Calculated properties

crystal  symmetry  case  theory  remark  result  experiment
FeNi  R-3m  -  DFT (PBE)  -  computed band gap 0.0 eV  -
Cd2AsBr  R-3m  -  DFT (LDA)  without LO-TO splitting  highest zone-center phonon 152 cm⁻¹  -
In4Se3  R-3m  -  PET-OMat-S (machine-learned potential)  doubtful: it includes the strain energy of another functional's geometry  formation energy -0.4 eV per atom  -
AuAg7  Pmm2  -  MACE-MPA-0 (machine-learned potential)  -  formation energy 0.0 eV per atom  -
Ag5NBr2  R-3m  -  DFT (PBE)  -  volume 22 Å³ per atom  -
α-NaAlO2  -  -  PBE+D3  -  computed smallest direct gap 5.042 eV  -
NaNdS2  R-3m  -  DFT (PBE)  -  volume 24 Å³ per atom  -
ZnTe  -  +1.6% equibiaxial strain in (001)  PBE+D3(BJ)  -  volume 29 Å³ per atom  unstrained ZnTe (F-43m): volume 28.22 Å³/atom (diffraction)